Computed values

According to r2SCAN+rVV10, a (100)-oriented surface of CaZrV2O8 in I-4m2 has an IP of 7.68 eV.
At the DFT-r2SCAN level, a (0001)-oriented surface of TlLaSe2 in R-3m shows an IP of 4.61 eV.
At the DFT-r2SCAN level, a (130)-oriented surface of Mg2GeO4 in Cmc2_1 shows an IP of 5.89 eV.
According to r2SCAN+rVV10, a (102)-oriented surface of MgCdZn2Se4 in I-42m has an IP of 6.09 eV.
At the DFT-r2SCAN level, a (102)-oriented surface of BeAl2SiN4 in I-42m shows an IP of 5.33 eV.
According to DFT-r2SCAN, the (0001) surface of CaSnO3 in R-3 has an IP of 4.40 eV. In the lab, CaSnO3 (Pnma) shows an ionisation energy of 8.305 eV (film, 12 nm, in situ UPS).
According to DFT-r2SCAN, the (010) surface of ZnAlAsS in Pca21 has an IP of 5.57 eV.
At the r2SCAN+rVV10 level, a (102)-oriented surface of Ca3PbSe4 in Pmmm shows an IP of 4.47 eV.
According to DFT-r2SCAN, a (110)-oriented surface of CuMnGaS3 in I-42d has an IP of 5.64 eV.
According to r2SCAN+U+rVV10, a (10-12)-oriented surface of HoCrTeO6 in P-31c (remark: 4f levels left out) has an IP of 5.37 eV.
According to DFT-r2SCAN, a (110)-oriented surface of Y3InS6 in Cmc2_1 has an IP of 6.03 eV.
According to DFT-r2SCAN, a (100)-oriented surface of cristobalite-type BPO4 in I-4 has an IP of 9.24 eV.
According to DFT-r2SCAN, a (100)-oriented surface of YSbO4 in P2_1/c has an IP of 5.77 eV.
According to DFT-r2SCAN, a (01-12)-oriented surface of ScInO3 in R-3 has an IP of 5.93 eV.
At the DFT-r2SCAN level, a (0001)-oriented surface of Sr2SbCl in R-3m shows an IP of 3.34 eV.
At the r2SCAN+rVV10 level, the (0001) surface of InGeTe in R-3m shows an IP of 5.35 eV.
According to DFT-r2SCAN, a (001)-oriented surface of Y2HgO4 in C2/m has an IP of 6.37 eV.
According to DFT-r2SCAN, a (0001)-oriented surface of Ca2Bi2Se5 in P-3m1 has an IP of 6.33 eV.
According to r2SCAN+rVV10, a (11-20)-oriented surface of ordered ZnSe0.25S0.75 in R3m has an IP of 6.16 eV.
At the r2SCAN+rVV10 level, the (001) surface of SrB2O4 in Pbcn shows an IP of 6.14 eV.
At the DFT-r2SCAN level, a (110)-oriented surface of cubic BaCeO3 shows an IP of 5.13 eV.
According to DFT-r2SCAN, the (110) surface of LiAgO in I4/mmm has an IP of 4.49 eV.
According to r2SCAN+rVV10, the (110) surface of ZnAlBS4 in I-4 has an IP of 6.62 eV.
According to DFT-r2SCAN, a (11-23)-oriented surface of In6Ti2O13 in R-3 has an IP of 6.45 eV.
At the r2SCAN+U level, a (110)-oriented surface of GaVO4 in C2/m shows an IP of 7.20 eV.
According to r2SCAN+U, the (110) surface of CeNiTeO6 in P42nm has an IP of 6.78 eV.
According to r2SCAN+rVV10, the (001) surface of BaTiN2 in P4/nmm has an IP of 1.87 eV.
According to DFT-r2SCAN, a (0001)-oriented surface of rhombohedral CdSnO3 has an IP of 6.43 eV.
At the DFT-r2SCAN level, a (100)-oriented surface of CdGaSbS in Pmn2_1 shows an IP of 5.31 eV.
At the DFT-r2SCAN level, the (01-11) surface of Dy2O2(CN2) in P-3m1 (remark: 4f levels left out) shows an IP of 5.65 eV.
At the r2SCAN+rVV10 level, a (211)-oriented surface of orthorhombic-I ZrO2 in Pbca shows an IP of 7.08 eV.
According to DFT-r2SCAN, a (11-20)-oriented surface of Gd3WO6(BO3) in P6_3 has an IP of 5.44 eV.